formula & symmetry & case & experiment & functional & result \\
\hline
Ba24Bi15VO64 & R3m & - & - & r2SCAN meta-GGA & density ρ 6.51 g/cc; energy relative to the most stable decomposition products 95 meV atom⁻¹; atomization energy per atom 4.58 eV/atom \\
CaLa3Pt2 & Pmc21 & - & - & r2SCAN meta-GGA & density ρ 8.20 g/cc; energy relative to the most stable decomposition products 27 meV atom⁻¹; atomization energy per atom 5.08 eV/atom; density of states at the Fermi energy 0.87 per eV per atom \\
calcium titanium molybdenum nitride Ca32Ti7MoN32 & P1, no. 1 & (1-10) slab & - & DFT (PBEsol) & surface energy 0.87 J/m² \\
cubic SrCoO3 & - & - & - & r2SCAN meta-GGA & incompressibility 158 GPa \\
copper tantalum oxide Cu2Ta4O11 & C2/c, no. 15 & - & - & r2SCAN meta-GGA & calculated E_gap 1.47 eV \\
V20BeSi4C7(110) surface & Cmm2, no. 35 & - & - & r2SCAN meta-GGA & surface energy 2.99 J/m² \\
Cs2(OH)Cl(11-2) surface & P2_1/m, no. 11 & atoms: as cut & - & r2SCAN+rVV10 & semilocal ionization energy 4.76 eV; electron affinity at the semilocal level 0.07 eV \\
platinum silicide Pt4Si & P4/nmm, no. 129 & - & - & r2SCAN meta-GGA & shear modulus 72 GPa; Young's modulus E 198 GPa \\
scandium hafnium antimonide ScHf2Sb & Cmcm, no. 63 & - & - & DFT (PBEsol) & total magnetic moment per atom 0.00 Bohr magnetons per atom \\
BiCuOTe & P4/nmm & (102) surface & - & r2SCAN meta-GGA & surface energy 0.33 J/m² \\
wolframite-type MnMoO4 & P2/c, no. 13 & element: Mn & - & PBEsol+U+V (U and V by linear response) & largest magnetic moment on any atom calculated with PBEsol+U+V 4.17 μB \\
monoclinic La2Ti2O7 & - & Mo-on-Ti substitution & - & the study of a defect (r2SCAN, against HSE06's band edges) & E_f(defect) at EF = (EV + EC)/2 for the most favorable chemical potentials -1.42 eV \\
NaCN2H(111) surface & Pbcm, no. 57 & - & - & r2SCAN meta-GGA & surface energy 0.28 J/m² \\
2H-WSe2 & P6_3/mmc, no. 194 & - & smallest direct gap = 1.62 eV (spectroscopic ellipsometry) & HSE06 hybrid DFT & calculated Eg (direct) 2.04 eV \\
zirconium gallium carbide Zr4GaC2 & Cmcm, no. 63 & dilute N impurity & - & DFT (PBEsol) & enthalpy of solution of N substituting for C -3.83 eV; ΔH_sol(N on C site) at saturation 0.03 eV; N_C defect relaxation volume ΔV_rel -2.4 Å3 \\
Ga2AlAsSe3 & Cm, no. 8 & - & - & r2SCAN meta-GGA & total magnetic moment per atom 0.00 Bohr magnetons per atom \\